Calculated properties

r2SCAN gives cubic RuSi<sub>2</sub> in #225 a cell volume per atom of 14.9 Å³/atom.
r2SCAN gives orthorhombic N<sub>6</sub>Ta<sub>3</sub>VW<sub>2</sub> in #25 (-1.5% biaxial strain in the (001) plane) a cell volume per atom of 10.1 Å³/atom.
PBE+D3(BJ) gives monoclinic Ge<sub>2</sub>InTaTe<sub>8</sub> in #8 a cell volume per atom of 28.2 Å³/atom.
PBEsol gives Pb3ZrTi2O9 in Pmm2 (+0.5% biaxial strain in the (001) plane) a cell volume per atom of 13.3 Å³/atom.
PET-OMAD-S (machine-learned potential) predicts that cubic CdLi<sub>3</sub> in #225 (+0.75% uniaxial strain along [111]) has a cell volume per atom of 17.8 Å³/atom.
PBEsol predicts that monoclinic lithium bismuthate (LiBiO<sub>3</sub>) in #14 has a cell volume per atom of 13.6 Å³/atom.
PBE+D3 gives BiSbTe2 in P3m1 a cell volume per atom of 33.7 Å³/atom.
PBEsol gives hexagonal CoCu in #187 a cell volume per atom of 10.9 Å³/atom.
EAM (force field) predicts that rhombohedral Pd<sub>3</sub>Pt in #166 has a cell volume per atom of 14.7 Å³/atom.
r2SCAN predicts that orthorhombic Al<sub>4</sub>AsSb<sub>3</sub> in #38 has a cell volume per atom of 27.8 Å³/atom.
SevenNet-0 (machine-learned potential) gives monoclinic GeSi<sub>10</sub>Sn in #8 a cell volume per atom of 21.5 Å³/atom.
PBEsol predicts that tetragonal As<sub>4</sub>Ba<sub>8</sub>H<sub>2</sub>O in #139 (+0.5% uniaxial strain along [001]) has a cell volume per atom of 29.8 Å³/atom.
PBE+D3(BJ) gives hexagonal AlB<sub>5</sub>N<sub>6</sub> in #187 a cell volume per atom of 10.2 Å³/atom.
PBE gives BaCaSn2O6 in Fm-3m a cell volume per atom of 14.0 Å³/atom.
MACE-MPA-0 (machine-learned potential) gives rhombohedral As<sub>4</sub>Ga<sub>8</sub>NP<sub>3</sub> in #160 (+1.5% biaxial strain in the (0001) plane) a cell volume per atom of 21.4 Å³/atom.
PBEsol gives monoclinic Cd<sub>2</sub>SSe in #8 a cell volume per atom of 26.5 Å³/atom.
RPBE gives trigonal Cd<sub>2</sub>SeTe in #156 a cell volume per atom of 34.1 Å³/atom.
PBEsol predicts that In3Ga2P3As2 in Imm2 has a cell volume per atom of 24.2 Å³/atom.
PBEsol predicts that orthorhombic CoO<sub>4</sub>V in #65 (-0.5% biaxial strain in the (010) plane) has a cell volume per atom of 8.9 Å³/atom.
As measured, unstrained Lu8Te (P-62m) has a volume of 28.74 Å³/atom (diffraction). PBE predicts that hexagonal Lu<sub>8</sub>Te in #189 (-1% uniaxial strain along [11-20]) has a cell volume per atom of 28.6 Å³/atom.
PBE predicts that trigonal Co<sub>8</sub>Nb<sub>2</sub>TaTi in #156 (+1.5% uniaxial strain along [0001]) has a cell volume per atom of 12.6 Å³/atom.
MACE-MPA-0 (machine-learned potential) gives monoclinic AlAs<sub>6</sub>Ga<sub>3</sub>In<sub>2</sub> in #8 a cell volume per atom of 25.7 Å³/atom.
rev-vdW-DF2 gives monoclinic AsB<sub>3</sub>GaN<sub>3</sub> in #8 a cell volume per atom of 12.1 Å³/atom.
When Ba4OSb2 (I4/mmm) is measured, the volume is 33.55 Å³/atom (diffraction). PBE predicts that anti-K2NiF4-type Ba<sub>4</sub>OSb<sub>2</sub> has a cell volume per atom of 36.8 Å³/atom.
rigid-ion Morse (force field) predicts that Mg6ZnO7 in R-3m (-0.5% biaxial strain in the (11-20) plane) has a cell volume per atom of 9.4 Å³/atom.
As measured, unstrained NaS2V (R3m) has a volume of 16.98 Å³/atom (diffraction). MACE-MPA-0 (machine-learned potential) predicts that monoclinic NaS<sub>2</sub>V in #12 (+1.5% biaxial strain in the (001) plane) has a cell volume per atom of 18.3 Å³/atom.
PBE gives hexagonal La<sub>5</sub>Pb<sub>3</sub> in #193 (+2.4% biaxial strain in the (0001) plane) a cell volume per atom of 36.3 Å³/atom.
rev-vdW-DF2 predicts that rhombohedral Ge<sub>2</sub>H<sub>2</sub>O<sub>3</sub> in #148 has a cell volume per atom of 13.5 Å³/atom.
SevenNet-0 (machine-learned potential) gives hexagonal O<sub>3</sub>TeTi<sub>4</sub> in #187 a cell volume per atom of 12.5 Å³/atom.
PBE predicts that monoclinic Ge<sub>13</sub>Sn in #8 (-2% biaxial strain in the (010) plane) has a cell volume per atom of 24.0 Å³/atom.
optB88-vdW gives Pb2HfNbO6 in P4/mmm (-0.75% biaxial strain in the (001) plane) a cell volume per atom of 13.8 Å³/atom.
PBE+U gives hexagonal GdNi<sub>6</sub>Pr<sub>2</sub>Zn<sub>9</sub> in #191 a cell volume per atom of 16.2 Å³/atom.